CuPt-ordered In$_{2}$PAs (space group No. 160), uniaxially strained by -0.5% along [0001]
functional: PET-MAD-S 1.6+D3(BJ) (machine-learned potential)
remark: without LO-TO splitting
ω$_{max}$(Γ): 306 cm-1

LiFe$_{2}$ZnAs$_{2}$ (space group No. 99), uniaxially strained by -1% along [001]
functional: DFT (PBE)
remark: without LO-TO splitting
ω$_{max}$(Γ): 409 cm-1

In$_{4}$PAs$_{2}$Sb (space group No. 25)
functional: MACE-MPA-0 (machine-learned potential)
remark: without LO-TO splitting
ω$_{max}$(Γ): 283 cm-1

NaCl-type barium selenide
functional: DFT-LDA
remark: without LO-TO splitting
ω$_{max}$(Γ): 113 cm-1
lab value: highest zone-centre phonon 100 cm⁻¹ (infrared reflection TO mode)

B1 zinc oxide
functional: PW91
remark: without LO-TO splitting
ω$_{max}$(Γ): 212 cm-1
lab value: ZnO (P63mc): highest zone-centre phonon 552 cm⁻¹ (the silent B1 mode, at 10 K, by inelastic neutron scattering, on a single crystal)

Lu$_{2}$GaAlO$_{6}$ (space group No. 187)
functional: MACE-MPA-0+D3(BJ) (machine-learned potential)
remark: without LO-TO splitting
ω$_{max}$(Γ): 784 cm-1

tetragonal SrTiO3 (space group I4/mcm), -0.75% biaxial strain in the (001) plane
functional: DFT (PBEsol)
remark: without LO-TO splitting
ω$_{max}$(Γ): 826 cm-1
lab value: unstrained SrTiO3 (cubic perovskite, Pm-3m): highest zone-centre phonon 546 cm⁻¹ (earlier experimental reports)

Cu$_{4}$ICl$_{3}$ (space group No. 215), -3% (111) biaxial strain, out-of-plane dimension fixed
functional: r2SCAN meta-GGA
remark: without LO-TO splitting
ω$_{max}$(Γ): 258 cm-1

Ta$_{3}$Nb$_{2}$N$_{5}$ (space group No. 38)
functional: PET-OMAD-S (machine-learned potential)
remark: without LO-TO splitting
ω$_{max}$(Γ): 562 cm-1

SnSi$_{6}$C$_{3}$ (space group No. 8)
functional: PET-OMAD-S (machine-learned potential)
remark: without LO-TO splitting
ω$_{max}$(Γ): 914 cm-1

calcite-type gallium borate (space group No. 167)
functional: DFT (PBEsol)
remark: without LO-TO splitting
ω$_{max}$(Γ): 1232 cm-1

PtInTl (space group No. 216)
functional: DFT (PBEsol)
remark: without LO-TO splitting
ω$_{max}$(Γ): 124 cm-1

cubic zinc sulfide
functional: PET-MAD-S 1.6 (machine-learned potential)
remark: without LO-TO splitting
ω$_{max}$(Γ): 277 cm-1
lab value: highest zone-centre phonon 277 cm⁻¹ (Raman scattering at room temperature)

MgZn3O4 (space group C2/m)
functional: rigid-ion Morse (force field)
remark: without LO-TO splitting
ω$_{max}$(Γ): 715 cm-1

Si$_{5}$C$_{3}$ (space group No. 215)
functional: PET-MAD-S 1.6 (machine-learned potential)
remark: without LO-TO splitting
ω$_{max}$(Γ): 709 cm-1

GaAl$_{2}$As$_{3}$ (space group No. 156), uniaxially strained by -0.8% along [1$\bar{1}$00]
functional: DFT (PBEsol)
remark: without LO-TO splitting
ω$_{max}$(Γ): 370 cm-1

HgPbSSe (space group R3m)
functional: PET-MAD-S 1.6 (machine-learned potential)
remark: without LO-TO splitting
ω$_{max}$(Γ): 193 cm-1

fluorite-type tin dioxide
functional: vdW-DF-cx
remark: without LO-TO splitting
ω$_{max}$(Γ): 518 cm-1
lab value: SnO2 (rutile, P42/mnm): highest zone-centre phonon 779.5 cm⁻¹ (powder, 80 K, Raman spectroscopy)

Sc$_{2}$MnSiN$_{4}$ (space group No. 187)
functional: PET-OMat-S (machine-learned potential)
remark: without LO-TO splitting
ω$_{max}$(Γ): 661 cm-1

epsilon-iron, biaxial ε$_{∥}$ = +1.5%, (0001) plane
functional: DFT (PBE)
remark: without LO-TO splitting
ω$_{max}$(Γ): 328 cm-1

SnZnS$_{2}$ (space group No. 160)
functional: rev-vdW-DF2
remark: without LO-TO splitting
ω$_{max}$(Γ): 339 cm-1

B1 hafnium nitride
functional: DFT (PBE)
remark: without LO-TO splitting
ω$_{max}$(Γ): 488 cm-1

RbBe$_{2}$BO$_{3}$F$_{2}$ (space group No. 155), lattice fixed to that of KBe$_{2}$BO$_{3}$F$_{2}$
functional: DFT (PBEsol)
remark: without LO-TO splitting
ω$_{max}$(Γ): 1303 cm-1

Mg$_{2}$CdZnO$_{4}$ (space group No. 123), -1.5% (100) biaxial strain, out-of-plane dimension fixed
functional: DFT (PBE)
remark: without LO-TO splitting
ω$_{max}$(Γ): 583 cm-1

TiAgAl$_{2}$ (space group No. 225)
functional: DFT (PBE)
remark: without LO-TO splitting
ω$_{max}$(Γ): 279 cm-1

ZrSSe, 2D sheet, lattice fixed to that of SnSSe
functional: PET-OMAD-S (machine-learned potential)
remark: without LO-TO splitting
ω$_{max}$(Γ): 312 cm-1

CdHgSSe (space group No. 160), biaxial ε$_{∥}$ = -3%, (0001) plane
functional: DFT (PBEsol)
remark: without LO-TO splitting
ω$_{max}$(Γ): 268 cm-1

cubic perovskite cesium calcium chloride (space group No. 221), biaxial ε$_{∥}$ = +3%, (110) plane
functional: r2SCAN+rVV10
remark: without LO-TO splitting
ω$_{max}$(Γ): 276 cm-1

cubic BaTiO3 (space group Pm-3m)
functional: DFT (PBEsol)
remark: without LO-TO splitting
ω$_{max}$(Γ): 467 cm-1
lab value: BaTiO3 (P4mm): highest zone-centre phonon 515 cm⁻¹ (single crystal, Raman)

delta-TiCu
functional: PET-OMat-S (machine-learned potential)
remark: doubtful: it relaxed to a cell whose proportions differ from the given one's by over 8%; without LO-TO splitting
ω$_{max}$(Γ): 212 cm-1

NbTa$_{2}$O$_{6}$ (space group No. 164), biaxial ε$_{∥}$ = +2.4%, (0001) plane
functional: DFT (PBE)
remark: without LO-TO splitting
ω$_{max}$(Γ): 579 cm-1

Mg2CdCaO4 (space group Cm)
functional: SevenNet-0 (machine-learned potential)
remark: without LO-TO splitting
ω$_{max}$(Γ): 509 cm-1